Simulation summary

HSE06 predicts that CaMg5S6 (C2/m) has a calculated band gap of 4.1 eV.

r2SCAN predicts that AcPdRuO6 (P-31c) has an electron DOS mass m_de of 17 mₑ, a conduction band effective density of states N_c at room temperature of 1.7e+21 per cm³, a separation between the lowest conduction band and the next one of the same spin of 0.20 eV, a hole effective mass m_p* of 9.9 mₑ, a valence-band density-of-states effective mass of 12 mₑ and an effective density of states for holes at room temperature of 1.1e+21 per cm³.

r2SCAN predicts that PtRbS3U (Cmcm) has a nearest-neighbour bond length d(Pt–S) of 2.39 Å, a nearest-neighbour bond length d(U–S) of 2.70 Å and a nearest-neighbour bond length d(Rb–S) of 3.38 Å.

r2SCAN gives VCo6Ga (P4/mmm) a C11 of 213 GPa, a C12 of 130 GPa, a C13 of 116 GPa, a C33 of 171 GPa, a C44 of 137 GPa and a C66 of 146 GPa.

GW (G0W0 from r2SCAN) gives P2SrZn2 (P-3m1) a calculated direct band gap of 1.89 eV, a quasi-particle pole strength at the valence band top of 0.77, a quasiparticle renormalization factor Z at the CBM of 0.79, a bandgap calculated with spin–orbit coupling (SOC) of 1.66 eV and a calculated minimum vertical band gap in the presence of SOC of 1.87 eV. In experiments on P2SrZn2 (P-3m1), the smallest direct gap is 1.89 eV (powder, diffuse reflectance) and the band gap is 1.7 eV (powder, diffuse reflectance).

r2SCAN predicts that Au3Mg2Zr (P4/mmm) has an E_form of -0.6 eV atom⁻¹.

r2SCAN predicts that Zr3VPt12 (P4/mmm) has a N_4d(E_F) of Zr in states/(eV·Zr atom) of 0.095, a N_3d(E_F) of V in states/(eV·V atom) of 0.82 and a N_5d(E_F) of Pt in states/(eV·Pt atom) of 0.28.

r2SCAN predicts that Y2Zn3 (Cmcm) has a density of electronic states at ε_F of 0.68 per eV per atom.

r2SCAN+rVV10 gives C9H4MnN2O4 (P21/c) a N 2p orbital occupancy per atom of 3.5, an occupied N 2p band centre relative to the VBM of -5.98 eV, a H 1s orbital occupancy per atom of 0.6 and an occupied H 1s band centre relative to the VBM of -7.45 eV.

r2SCAN+U predicts that CoO6PuSr (P-31c) has a net magnetization of 0.1 Bohr magnetons per atom.

r2SCAN predicts that CuMgNi14 (Amm2) has a N_3d(E_F) of Ni in states/(eV·Ni atom) of 1.04 and a N_3d(E_F) of Cu in states/(eV·Cu atom) of 0.21.

r2SCAN gives Ag8Se6Ti (Pmn21) a conduction-band effective mass of 0.28 mₑ.